First-principles data

We ran PET-OMat-S (machine-learned potential) on Al5Ga3P2Sb6 in Pm and found that its aggregate compressional wave velocity VP is 4.641 km/s, its transverse sound velocity vt of the polycrystalline aggregate is 2.647 km/s and its θD from the mean sound velocity is 289.2 K.
We ran hybrid DFT (HSE06) on an intermetallic Ti10Sn7(11-20) slab in P-31m (slab thickness = 8.1 Å) and found that its near-Fermi-level density of states (DOS, window half-width ≈ 0.2 eV) is 0.740 states/eV per atom.
We ran hybrid DFT (HSE06) on a (100) surface slab of CaNiCN (approximately 9 Å thick, indexed in the ordered unit cell, with Sr on the outermost Ca sites) and found that its calculated E_gap is 0.0 eV.
We ran hybrid DFT (HSE06) on the Ni_Cu defect in intermetallic Y2Rh3Cu in R-3m (sublattice concentration 1/4) and found that its near-Fermi-level density of states (DOS, window half-width ≈ 0.4 eV) is 0.576 states/eV per atom.
When the iridium nickel gallium silicide Ir2Ni4GaSi in P-4m2 is calculated with DFT (r2SCAN), the near-Fermi-level density of states (DOS, window half-width ≈ 0.4 eV) is 0.731 states/eV per atom, the spin polarization near the Fermi level is -50.29 % and the largest local spin magnetic moment μ_spin is 0.818 Bohr magnetons.
When the neutral Li_i defect in indium aluminum arsenide InAl3As4 in I2_12_12_1 (pure-element reservoirs, 32-atom supercell) is calculated with DFT (PBEsol), the E_form is 0.2 eV.
When the (010) surface of Hf6CoPd2 in Amm2 (13.7 Å film) is calculated with DFT (r2SCAN), the work function Φ is 4.3 eV.
When the barium strontium niobium oxide BaSrNb4O12 in P2/m is calculated with HSE12s, the calculated E_gap is 4.3 eV. In experiments on Sr0.5Ba0.5Nb2O6 (tetragonal tungsten bronze, P4bm), the band gap is 3.26 eV (ceramic, spectroscopic ellipsometry).
When In substituting for Ge in V7Ge in Pm-3 (1 in 4) is calculated with HSE12s, the near-Fermi-level density of states (DOS, window half-width ≈ 0.4 eV) is 0.764 states/eV per atom.
When the Br_O defect (5-fold site) in orthorhombic LaVO3 (sublattice concentration 1/24) is calculated with vdW-DF-cx (remark: not the ground state; doubtful: it includes the strain energy of another functional's geometry), the energy of substitution is 6.3 eV.
We ran WC on an intermetallic Zr3NbCu2(1 0 1) slab in P4/mmm (slab thickness = 9.3 Å) and found that its near-Fermi-level density of states (DOS, window half-width ≈ 0.2 eV) is 1.273 states/eV per atom.
When a (1 0 0)-oriented surface of uranium molybdenum carbide UMoC2 in Pnma (slab thickness = 11.2 Å) is calculated with r2SCAN+D3(BJ)-ATM, the work function Φ is 3.8 eV.
We ran PBEsol+DMFT on the Cu_Ge defect in hexagonal Mn3Ge in P6_3/mmc (sublattice concentration 1/6) and found that its maximum long-time d-shell magnetic moment in the paramagnetic phase is 3.311 Bohr magnetons and its largest equal-time local magnetic moment of any d shell is 3.524 Bohr magnetons.
We ran DFT (LDA) on the iron nickel telluride FeNiTe in P-3m1 and found that its elastic modulus C13 is 20.62 GPa, its elastic modulus C33 is 59.06 GPa, its elastic modulus C44 is 18.02 GPa, its largest local spin magnetic moment μ_spin is 2.152 Bohr magnetons, its magnetocrystalline anisotropy energy (positive for an easy axis) is -0.019 meV per atom and its volumetric magnetocrystalline anisotropy Kmc (positive for easy axis, negative for easy plane) is -0.180 MJ/m³.
When a (11-20)-oriented surface of magnesium lead selenide MgPbSe2 in R3m (slab thickness = 8.0 Å) is calculated with DFT (PBEsol), the electron affinity χ is 3.2 eV.
We ran r2SCAN+SOC on Ga3AlN2As2 in Pm and found that its near-Fermi-level density of states (DOS, window half-width ≈ 0.4 eV) is 0.100 states/eV per atom.